SnHfS2SeTe, free-standing 2D crystal | DFT (PBEsol) | computed E_gap 0.00 eV
SnGeS2Se2 [Pm, monoclinic] | HSE06@PBE | computed E_gap 0.86 eV
Si6GeCSn4 [C2, monoclinic] | r2SCAN meta-GGA | computed E_gap 0.00 eV
rutile TiO2 [P42/mnm] | LAK | computed E_gap 2.30 eV; vs experiment: band gap 3.05 eV (rutile, crystalline)
potassium hexachloropalladate [Fm-3m, cubic], (111) surface, 17.2 Å slab | DFT (PBE) | computed E_gap 1.25 eV
olivine lithium manganese arsenate | r2SCAN meta-GGA (remark: not the ground state) | computed E_gap 1.51 eV
Zn3MgO4 [Cm, monoclinic], (010) surface, 6.5 Å slab | DFT (PBEsol) | computed E_gap 1.79 eV; vs experiment: Mg0.25Zn0.75O (alloy, wurtzite, P63mc): band gap 3.8 eV (film, 300 K, optical absorption)
CuCaP [P63/mmc, hexagonal], (11-20) surface, 4.0 Å slab | DFT (PBEsol) | computed E_gap 0.94 eV; vs experiment: CuCaP (hexagonal, planar Cu-P sheets, P63/mmc): optical gap 2.5 eV (film, optical transmission and reflection)